First-principles data

With HSE06, we obtain for Al7Sb5As2 (R3m) (at 1.5 GPa) a lattice constant a of 4.230 Å, a lattice constant c of 72.65 Å, a density of 4.192 g/cm³, a mean distance to the nearest neighbour of 2.563 Å, a shortest distance from Sb to its first shell of neighbours of 2.615 Å and a longest distance from Sb to its first shell of neighbours of 2.646 Å.

Calculations on GeTiO3 (P4mm) with HSE06 yield a lattice constant a of 3.721 Å, a lattice constant c of 4.623 Å, a density of 4.370 g/cm³, a mean distance to the nearest neighbour of 1.896 Å, a shortest distance from Ti to its first shell of neighbours of 1.677 Å and a longest distance from Ti to its first shell of neighbours of 1.677 Å.

With r2SCAN, we obtain for Ba3Ge4 (barium germanide) (Cmmm) a lattice constant a of 11.83 Å, a lattice constant b of 12.28 Å, a lattice constant c of 12.17 Å, a density of 5.279 g/cm³, a mean distance to the nearest neighbour of 2.922 Å and a shortest distance from Ba to its first shell of neighbours of 3.278 Å. In the lab, it shows a = 11.799, b = 12.21, c = 12.097 Å (diffraction, on the paper's own axes).

With r2SCAN, we obtain for Sc2PdSi2 (C2/m) (+2.4% uniaxial strain along [001]) a lattice constant a of 10.10 Å, a lattice constant b of 4.042 Å, a lattice constant c of 9.769 Å, a density of 4.794 g/cm³, a mean distance to the nearest neighbour of 2.573 Å and a shortest distance from Pd to its first shell of neighbours of 2.406 Å.

Calculations on intermetallic Sr3Pt (P6322) with r2SCAN yield a lattice constant a of 7.429 Å, a lattice constant c of 7.111 Å, a density of 4.476 g/cm³ and a mean distance to the nearest neighbour of 3.014 Å.

With r2SCAN+D3(BJ), we obtain for C4H8N10O8 (P-1) (at p = 3 GPa) a lattice constant a of 5.606 Å, a lattice constant b of 7.002 Å, a lattice constant c of 7.656 Å, a density of 2.117 g/cm³, a mean distance to the nearest neighbour of 1.195 Å and a shortest distance from C to its first shell of neighbours of 1.310 Å. In experiments on C4H8N10O8 (P-1), a = 5.769, b = 7.321, c = 8.406 Å (single crystal, 296 K, single-crystal X-ray diffraction, on the paper's own axes).

With r2SCAN, we obtain for intermetallic La4RhAg3 (Pmm2) ((100)-plane biaxial strain: -2.25%) a lattice constant a of 4.204 Å, a lattice constant b of 4.785 Å, a lattice constant c of 10.82 Å, a density of 7.495 g/cm³, a mean distance to the nearest neighbour of 2.912 Å and a longest distance from La to its first shell of neighbours of 3.316 Å.

Calculations on Cs2RuF6 (cesium ruthenium fluoride) (Fm-3m) with r2SCAN yield a lattice constant a of 9.007 Å, a density of 4.372 g/cm³ and a mean distance to the nearest neighbour of 2.215 Å.

Calculations on InGaS3 (indium gallium sulfide) (P61) (at p = 4.5 GPa) with HSE06 yield a lattice constant a of 6.533 Å, a lattice constant c of 17.50 Å, a density of 4.325 g/cm³, a mean distance to the nearest neighbour of 2.283 Å, a shortest distance from S to its first shell of neighbours of 2.233 Å and a longest distance from S to its first shell of neighbours of 2.685 Å. In experiments on InGaS3 (hexagonal, P65) at ambient pressure, a = 6.6, c = 17.9 Å (single crystal, 100 K, single-crystal X-ray diffraction).

Calculations on Sn2Pb3Si3 (Amm2) (+1.5% biaxial strain in the (001) plane) with r2SCAN yield a lattice constant a of 4.444 Å, a lattice constant b of 9.087 Å, a lattice constant c of 12.57 Å, a density of 6.172 g/cm³, a mean distance to the nearest neighbour of 2.696 Å and a shortest distance from Pb to its first shell of neighbours of 2.669 Å.

Calculations on Lu2Pt2O7 (Fd-3m) (-1.2% biaxial strain in the (111) plane) with r2SCAN yield a lattice constant a of 10.06 Å, a density of 11.12 g/cm³, a mean distance to the nearest neighbour of 2.053 Å, a shortest distance from O to its first shell of neighbours of 2.005 Å, a longest distance from O to its first shell of neighbours of 2.195 Å and a strain normal to the (111) plane of 0.973 %.

Calculations on tetragonal zircon BiVO4 ((001)-plane biaxial strain: -1.2%) with r2SCAN yield a lattice constant a of 7.222 Å, a lattice constant c of 6.505 Å, a density of 6.341 g/cm³, a mean distance to the nearest neighbour of 1.822 Å, a shortest distance from Bi to its first shell of neighbours of 2.353 Å and a longest distance from Bi to its first shell of neighbours of 2.526 Å. As measured, unstrained BiVO4 (I41/amd) has a = 7.3, c = 6.457 Å (powder). As measured, unstrained BiVO4 (dreyerite, I41/amd) has a density of 6.25 g/cm³ (X-ray).

With r2SCAN, we obtain for Ba3NiRu2Ir3As6 (F222) a lattice constant a of 5.818 Å, a lattice constant b of 12.76 Å, a lattice constant c of 17.25 Å, a density of 8.810 g/cm³, a mean distance to the nearest neighbour of 2.621 Å and a shortest distance from Ir to its first shell of neighbours of 2.419 Å.

With r2SCAN+D3(BJ), we obtain for C5H5BO4 (P21/c) ((001)-plane biaxial strain: -1.2%) a lattice constant a of 3.568 Å, a lattice constant b of 14.01 Å, a lattice constant c of 11.29 Å, a density of 1.659 g/cm³, a mean distance to the nearest neighbour of 1.142 Å and a shortest distance from B to its first shell of neighbours of 1.353 Å. In the lab, C5H5BO4 (P21/c) shows a = 3.66, b = 14.252, c = 11.447 Å (100 K, on the paper's own axes).

With r2SCAN, we obtain for a 2D sheet of Sb4SSeTe4 (uniaxially strained by +2% along a shortest lattice vector) a lattice constant a of 4.257 Å, a lattice constant b of 7.220 Å, a mean distance to the nearest neighbour of 2.880 Å, a height between the outermost atoms of 7.266 Å, a shortest distance from Te to its first shell of neighbours of 2.935 Å and a longest distance from Te to its first shell of neighbours of 3.299 Å.

With PBE+U, we obtain for Cs2KNi2F7 (cesium potassium nickel fluoride) (I4/mmm) a lattice constant a of 4.176 Å and a lattice constant c of 23.03 Å.

With r2SCAN, we obtain for intermetallic Co2RhNi2Al5 (Amm2) ((010)-plane biaxial strain: -0.5%) a lattice constant a of 2.832 Å, a lattice constant b of 4.097 Å, a lattice constant c of 20.35 Å, a density of 6.654 g/cm³, a mean distance to the nearest neighbour of 2.453 Å and a shortest distance from Rh to its first shell of neighbours of 2.490 Å.

With r2SCAN, we obtain for Cu6MoO8 (Pm-3) a lattice constant a of 5.449 Å, a density of 6.212 g/cm³, a mean distance to the nearest neighbour of 1.954 Å, a shortest distance from Mo to its first shell of neighbours of 2.143 Å and a longest distance from Mo to its first shell of neighbours of 2.143 Å.

Calculations on Mg2Ga2S5 (magnesium gallium sulfide) (P-3m1) ((0001)-plane biaxial strain: -1%) with HSE06+D3 yield a lattice constant a of 3.650 Å, a lattice constant c of 15.38 Å, a density of 3.261 g/cm³, a mean distance to the nearest neighbour of 2.329 Å, a shortest distance from Mg to its first shell of neighbours of 2.500 Å and a longest distance from Mg to its first shell of neighbours of 2.591 Å.

Calculations on intermetallic Y3Ir (Cmcm) (at p = 2 GPa) with r2SCAN yield a lattice constant a of 3.877 Å, a lattice constant b of 12.05 Å, a lattice constant c of 9.012 Å, a density of 7.241 g/cm³, a mean distance to the nearest neighbour of 2.861 Å and a shortest distance from Y to its first shell of neighbours of 2.833 Å.

With PBEsol, we obtain for SmB5C (P4mm) (+1% biaxial strain in the (001) plane) a lattice constant a of 4.169 Å, a lattice constant c of 3.890 Å, a density of 5.314 g/cm³, a mean distance to the nearest neighbour of 1.804 Å, a shortest distance from C to its first shell of neighbours of 1.539 Å and a longest distance from C to its first shell of neighbours of 1.676 Å.

With r2SCAN+D3(BJ), we obtain for HfZrTi2S4Se4 (C2/m) (at p = 3 GPa) a lattice constant a of 11.41 Å, a lattice constant b of 7.090 Å, a lattice constant c of 8.344 Å, a density of 5.410 g/cm³, a mean distance to the nearest neighbour of 2.486 Å and a shortest distance from Se to its first shell of neighbours of 2.543 Å.

Calculations on Sc3HfN4 (scandium hafnium nitride) (Cmmm) (-1% [001] uniaxial strain) with r2SCAN yield a lattice constant a of 6.388 Å, a lattice constant b of 9.027 Å, a lattice constant c of 3.153 Å, a density of 6.746 g/cm³, a mean distance to the nearest neighbour of 2.234 Å and a shortest distance from N to its first shell of neighbours of 2.221 Å.

Calculations on Y3RhZn2 (P4/mmm) with r2SCAN yield a lattice constant a of 3.508 Å, a lattice constant c of 10.57 Å, a density of 6.390 g/cm³ and a mean distance to the nearest neighbour of 3.016 Å.

With r2SCAN, we obtain for Mg4CdTe5 (magnesium cadmium telluride) (P3m1) a lattice constant a of 4.586 Å, a lattice constant c of 37.39 Å, a density of 4.135 g/cm³ and a mean distance to the nearest neighbour of 2.803 Å.

With r2SCAN, we obtain for SrCa2NP (P4/mmm) a lattice constant a of 4.737 Å, a lattice constant c of 5.038 Å, a density of 3.125 g/cm³ and a mean distance to the nearest neighbour of 2.595 Å.

With r2SCAN, we obtain for intermetallic ZrCu2Sn (P63/mmc) ((0001)-plane biaxial strain: -2.4%) a lattice constant a of 4.193 Å, a lattice constant c of 8.627 Å, a density of 8.520 g/cm³, a mean distance to the nearest neighbour of 2.583 Å, a shortest distance from Cu to its first shell of neighbours of 2.510 Å and a longest distance from Cu to its first shell of neighbours of 3.059 Å.

Calculations on Pb7STe6 (R-3m) (at 4 GPa) with r2SCAN yield a lattice constant a of 4.452 Å, a lattice constant c of 76.13 Å, a density of 8.572 g/cm³, a mean distance to the nearest neighbour of 3.131 Å, a shortest distance from Pb to its first shell of neighbours of 2.972 Å and a longest distance from Pb to its first shell of neighbours of 3.182 Å.

With r2SCAN+D3(BJ), we obtain for C28H18N2O2 (P21/c) (at 6 GPa) a lattice constant a of 20.69 Å, a lattice constant b of 6.091 Å, a lattice constant c of 5.956 Å, a density of 1.834 g/cm³, a mean distance to the nearest neighbour of 1.144 Å and a shortest distance from H to its first shell of neighbours of 1.012 Å. As measured, C28H18N2O2 (P21/c) has a = 21.28, b = 7.011, c = 6.54 Å (single crystal, 271 K, single-crystal X-ray diffraction, on the paper's own axes).

Calculations on MgV2O4 (magnesium vanadium oxide) (I41/amd) with r2SCAN yield a lattice constant a of 5.859 Å, a lattice constant c of 8.579 Å, a density of 4.289 g/cm³, a mean distance to the nearest neighbour of 1.966 Å, a shortest distance from O to its first shell of neighbours of 1.950 Å and a longest distance from O to its first shell of neighbours of 2.051 Å. In experiments on MgV2O4 (magnesiocoulsonite, Fd-3m), the density is 4.31 g/cm³.

Calculations on SnGeSi4C4 (Cm) ((010)-plane biaxial strain: -3.6%) with r2SCAN yield a lattice constant a of 16.75 Å, a lattice constant b of 3.339 Å, a lattice constant c of 4.614 Å, a density of 4.697 g/cm³, a mean distance to the nearest neighbour of 1.919 Å and a shortest distance from Ge to its first shell of neighbours of 2.239 Å.

Calculations on δ-AuSn (-1.5% [0001] uniaxial strain) with r2SCAN yield a lattice constant a of 4.380 Å, a lattice constant c of 5.501 Å, a density of 11.47 g/cm³, a mean distance to the nearest neighbour of 2.814 Å, a shortest distance from Au to its first shell of neighbours of 2.750 Å and a longest distance from Au to its first shell of neighbours of 2.878 Å. In experiments on unstrained AuSn (NiAs type, P63/mmc), a = 4.328 Å. In experiments on unstrained AuSn (δ, P63/mmc), the density is 11700 kg/m³.